formula & space group & system & functional & remark & result & observed \\
\hline
NbS$_{5}$Te$_{3}$W$_{3}$ & P3m1, trigonal & -1.5% biaxial strain in the (0001) plane & TM & - & DOS near E$_{F}$ (about ±0.4 eV) 0.316 states/eV per atom & - \\
CdMgO$_{7}$Zn$_{5}$ & R3m, rhombohedral & - & DFT-PBEsol & - & computed E$_{g}$^dir 0.422 eV & - \\
LaO$_{6}$Pb$_{2}$Ta & R-3, rhombohedral & - & DFT-r2SCAN & - & Voigt–Reuss–Hill shear modulus 40.45 GPa; polycrystalline Young's modulus (Hill) 107.4 GPa; elastic tensor component C$_{11}$ 166.0 GPa; elastic tensor component C$_{12}$ 99.14 GPa; elastic tensor component C$_{13}$ 66.49 GPa & - \\
ordered SrCuCrTe$_{0.5}$S$_{2.5}$ & Pm, monoclinic & - & PBEsol+DMFT & - & computed band gap 0.78 eV & - \\
Sc3AlO & Pm-3m & - & MACE-MPA-0 (machine-learned potential) & - & cell volume per atom 17.0 A^3/atom & - \\
rhombohedral perovskite AlLaO$_{3}$ & - & +1.5% shear strain between [0001] and [11-20] & DFT-r2SCAN & doubtful: two programs disagree under PBEsol & electron band mass 0.64 mₑ & - \\
Fe$_{5}$GaGeMn & Amm2, orthorhombic & +0.5% uniaxial strain along [010] & DFT-PBEsol & - & cell volume per atom 11.5 A^3/atom & - \\
Ba4TiRuO8 & Cmmm & - & DFT-r2SCAN & - & net magnetic moment μ 0.14 μ_B/atom & - \\
Bi4Sn3O12 & I4/mmm & - & GW (G0W0 from PBEsol) & - & computed E$_{g}$^dir 3.179 eV & - \\
In3Al2N2As3 & Imm2 & - & PET-MAD-S 1.6+D3(BJ) (machine-learned potential) & without LO-TO splitting & ω$_{max}$(Γ) 503 1/cm & - \\
Mo$_{2}$NbRu$_{3}$ & P-6m2, hexagonal & - & SevenNet-0 (machine-learned potential) & - & cell volume per atom 15.4 A^3/atom & - \\
Al$_{2}$GaO$_{6}$Sc & P-3m1, trigonal & - & DFT-r2SCAN & - & cell volume per atom 10.0 A^3/atom & - \\
LiO$_{5}$PV & Pnma, orthorhombic & - & DFT-r2SCAN & - & computed band gap 0.83 eV & - \\
AlKSe$_{2}$ & I-42d, tetragonal & at 6 GPa & DFT-HSE06 & - & computed E$_{g}$^dir 3.823 eV & - \\
Ag$_{3}$GaSr$_{4}$ & Pmm2, orthorhombic & - & DFT (LDA) & - & DOS near E$_{F}$ (about ±0.2 eV) 0.587 states/eV per atom & - \\
B35 FeGe & - & - & DFT (LDA) & - & cell volume per atom 13.4 A^3/atom & FeGe (P213): volume = 12.89 Å³/atom (diffraction) \\
Hf$_{2}$Rh$_{3}$RuZr$_{2}$ & P1, triclinic & - & r²SCAN+SOC & - & DOS near E$_{F}$ (about ±0.4 eV) 0.441 states/eV per atom & - \\
I$_{2}$NbS & C2, monoclinic & on the lattice of NbSBr2 & HSE06+D3 & - & computed band gap 1.42 eV & - \\
4H-Ge & - & - & DFT-PBEsol & - & cell volume per atom 22.8 A^3/atom & Ge (Fd-3m): volume = 22.64 Å³/atom (298 K, diffraction) \\
Cs$_{2}$ScTe$_{4}$Y & P-3m1, trigonal & - & DFT-r2SCAN & - & computed band gap 1.42 eV & - \\
C$_{4}$H$_{4}$GaI$_{3}$N$_{2}$ & P-1, triclinic & -1.6% biaxial strain in the (001) plane & rVV10 & - & energy difference ΔE with respect to the unstrained lattice 0.647 meV/atom; mean in-plane normal stress in the tension-positive convention -0.334 GPa & - \\
Ca$_{3}$CrO$_{6}$ & R3, rhombohedral & - & DFT-PBEsol & - & cell volume per atom 12.4 A^3/atom & - \\
Ba4PtAu & C2/m & - & PET-OMat-S (machine-learned potential) & - & formation energy -0.58 eV/atom & - \\
Sr2YCo3O8 & I4/mcm & - & DFT-r2SCAN & - & largest local spin magnetic moment μ$_{spin}$ 2.790 Bohr magnetons & - \\
Cl & Cmce & at 3 GPa & GW (G0W0 from HSE06) & - & computed E$_{g}$^dir 6.135 eV & - \\
C$_{23}$H$_{11}$F$_{5}$O$_{2}$S$_{2}$ & P-1, triclinic & at 2 GPa & rVV10 & - & maximum first-shell bond length around carbon 1.523 angstrom; dilatation ΔV/V -9.121 % & - \\
Sn5Se5S & Cm & - & PET-OMAD-S (machine-learned potential) & without LO-TO splitting & ω$_{max}$(Γ) 178 1/cm & - \\
C$_{14}$H$_{4}$Br$_{6}$N$_{4}$ & P-1, triclinic & - & r²SCAN+D3(BJ) & - & mass per unit volume 2.779 g/cc; ⟨d$_{NN}$⟩ 1.412 angstrom; a 6.161 angstrom; lattice constant b 8.679 angstrom; c 9.138 angstrom; average first-shell bond length around the Br site 1.947 angstrom & - \\
Hf4TeS & Pmma & - & DFT-r2SCAN & - & mass per unit volume 11.24 g/cc; ⟨d$_{NN}$⟩ 2.748 angstrom & - \\
RuCo2NiGe4 & Pm & - & DFT-PBEsol & - & mass per unit volume 8.856 g/cc; ⟨d$_{NN}$⟩ 2.362 angstrom; a 5.606 angstrom; lattice constant b 3.092 angstrom; c 6.145 angstrom; ∠(a, c) of the conventional cell 90.15 deg & - \\
Ag$_{3}$AsSe$_{4}$ & P-43m, cubic & - & DFT (LDA) & - & formation energy 0.03 eV/atom & - \\
Co$_{3}$Ru$_{4}$ & I4/mmm, tetragonal & - & PET-OMat-S (machine-learned potential) & - & min. optical phonon freq. at Γ (imag. as negative) 90.89 1/cm & - \\